DFT results

crystal	space group	case	functional	remark	result	experiment
PtAu4Cu3	Pmmm	-	HSE06 hybrid DFT	-	E_form -0.08 eV/atom	-
N-niobium(V) oxide	-	-3.6% isotropic strain within the (001) plane	DFT (PBEsol)	doubtful: the cell isn't fully relaxed	conduction-band effective mass 0.80 m₀	unstrained Nb2O5 (phase not stated): electron mass 3 m_e (density-of-states)
orthorhombic ZrCu2Cs2Te4	C222	-	AM05	-	calculated band gap 0.71 eV	-
monoclinic gallium diiodide	Cm	-	optB88-vdW	-	atomic volume 41.6 Å³/atom	GaI2 (R3c): volume 39.97 Å³/atom (diffraction)
orthorhombic Co2Pd3	Cmmm	spiral order, spins rotating in 120° steps	DFT-LDA	-	magnetic moment per atom 0.00 μB per atom	-
PdCu4In3	P3m1	-	PET-OMat-S (machine-learned potential)	-	Voigt–Reuss–Hill shear modulus 15.86 GPa; E_Hill 44.54 GPa; C11 102.8 GPa; C12 80.57 GPa; C13 49.23 GPa; C33 130.8 GPa	-
hexagonal lead hafnate	P63/mmc	-	DFT (PBEsol)	doubtful	harmonic average of the effective mass of holes over crystal directions 0.622 m₀	-
Zr5TiGa2C2	Amm2	-	SCAN+rVV10	-	E_form -0.80 eV/atom	-